First-principles data

K4CdCl6 (space group R-3c), +3% biaxial strain in the (0001) plane / DFT-PBEsol / theoretical E<sub>g</sub>^dir: 4.138 eV
rhombohedral KNaBeGeCl<sub>6</sub> (space group R3) / vdW-DF3-opt1 / theoretical E<sub>g</sub>^dir: 4.264 eV
SrAg2SnS4 (space group I222), -0.8% uniaxial strain along [010] / N12-SX / theoretical E<sub>g</sub>^dir: 1.870 eV
monoclinic C<sub>4</sub>H<sub>7</sub>BrINTe<sub>2</sub> (space group Cc) / r²SCAN+SOC / theoretical E<sub>g</sub>^dir: 2.162 eV
SrCaNI (space group R-3m) / DFT-r2SCAN / theoretical E<sub>g</sub>^dir: 2.484 eV
In4AlP4Sb (space group Imm2) / DFT-HSE06 / theoretical E<sub>g</sub>^dir: 0.993 eV
tetragonal BaAl<sub>2</sub>HfO<sub>6</sub> (space group P4/mmm) / evGW0@r²SCAN / theoretical E<sub>g</sub>^dir: 4.416 eV
Ge4SSe3 (space group Pm), +2% uniaxial strain along [010], other dimensions held / PBE0 / theoretical E<sub>g</sub>^dir: 2.488 eV
monoclinic Mg<sub>2</sub>ZrSnN<sub>4</sub> (space group P2/m) / r²SCANh / theoretical E<sub>g</sub>^dir: 2.772 eV
monoclinic Ge<sub>2</sub>PN<sub>3</sub> (space group P2<sub>1</sub>) / DFT-HSE06 / theoretical E<sub>g</sub>^dir: 2.512 eV / optical transition energy (median): 5.898 eV
Na2SnBrI3 (space group I4mm) / vdW-DF-C09 / theoretical E<sub>g</sub>^dir: 0.941 eV
rhombohedral Bi<sub>6</sub>O<sub>8</sub>S (space group R-3), at a pressure of 10 GPa / DFT-r2SCAN / theoretical E<sub>g</sub>^dir: 2.280 eV
15R-zinc sulfide / DFT-HSE06 / theoretical E<sub>g</sub>^dir: 3.452 eV; vs measured: ZnS (zincblende, F-43m): band gap = 3.54 eV (300 K, direct)
BaSrTl2I6 (space group R3), +3% uniaxial strain along [0001] / DFT-HSE06 / theoretical E<sub>g</sub>^dir: 4.235 eV / optical transition energy (median): 6.648 eV
CaTi2O4-type magnesium aluminate, (001)-plane biaxial strain: +3.6%, cell clamped out of plane / TM / theoretical E<sub>g</sub>^dir: 4.644 eV
β-cristobalite silica (space group I-42d) / DFT (LDA) / theoretical E<sub>g</sub>^dir: 6.284 eV; vs measured: SiO2 (P42/mnm): optical gap = 8.75 eV (single crystal, 290 K, optical absorption threshold)
trigonal SnPt<sub>2</sub>S<sub>2</sub>Se<sub>4</sub> (space group P-3m1) / N12-SX / theoretical E<sub>g</sub>^dir: 1.523 eV
Sr4NbSb3O14 (space group Cm), +1% biaxial strain in the (001) plane / DFT-HSE06 / theoretical E<sub>g</sub>^dir: 2.176 eV
rhombohedral ordered Mg<sub>0.8</sub>Zn<sub>0.2</sub>S (space group R3m), +0.75% strain applied along the [11-20] axis / GW (G0W0@r²SCAN) / theoretical E<sub>g</sub>^dir: 4.432 eV
orthorhombic silver(III) oxide (space group Fdd2), (100)-plane biaxial strain: +2%, cell clamped out of plane / GW (G0W0@HSE06) / theoretical E<sub>g</sub>^dir: 1.897 eV
monoclinic C<sub>2</sub>H<sub>4</sub>N<sub>4</sub> (space group P2<sub>1</sub>/c) / HSEsol / theoretical E<sub>g</sub>^dir: 6.079 eV / m<sub>h</sub>* (harmonic average over directions): 4.660 m_e
orthorhombic MgSnHfO<sub>4</sub> (space group Imma) / GW (G0W0@r²SCAN) / theoretical E<sub>g</sub>^dir: 2.751 eV
alpha-BaCu<sub>2</sub>Se<sub>2</sub>, (001)-plane biaxial strain: +2.4%, cell clamped out of plane / DFT-PBEsol / theoretical E<sub>g</sub>^dir: 0.440 eV; vs measured: unstrained BaCu2Se2 (Pnma): band gap = 1.8 eV (powder, 295 K, diffuse reflectance)
monoclinic Sr<sub>2</sub>Si<sub>3</sub>O<sub>8</sub> (space group C2/m) / DFT-HSE06 / theoretical E<sub>g</sub>^dir: 5.894 eV / optical transition energy (median): 14.33 eV